DFT results

## Ca2Yb2Sb2O (I4/mmm)
r²SCAN+rVV10 results
bulk modulus B: 59 GPa

## WBeB (Pnma)
r²SCAN results
bulk modulus B: 273 GPa

## Cu2MgSiS4 (Pmn21)
GGA-PBE results
bulk modulus B: 73 GPa

## B2 TiCo (Pm-3m)
r²SCAN results
bulk modulus B: 160 GPa
experiment: bulk modulus = 154 GPa

## LiCaN (F-43m)
r²SCAN results
bulk modulus B: 77 GPa

## ZrGa2 (Cmmm)
GGA-PBE results
bulk modulus B: 101 GPa

## HgSnPo (P4/nmm)
r²SCAN+rVV10 results
bulk modulus B: 27 GPa

## LiBeP (P4/nmm)
GGA-PBE results
bulk modulus B: 63 GPa

## Ni2Ga (Pnma), non-spin-polarized
r²SCAN results
bulk modulus B: 192 GPa

## CsNaSnO3 (Cmcm)
r²SCAN results
bulk modulus B: 59 GPa

## B2 TiOs (Pm-3m)
GGA-PBE results
bulk modulus B: 248 GPa

## V2MoSi6 (C222)
r²SCAN results
bulk modulus B: 199 GPa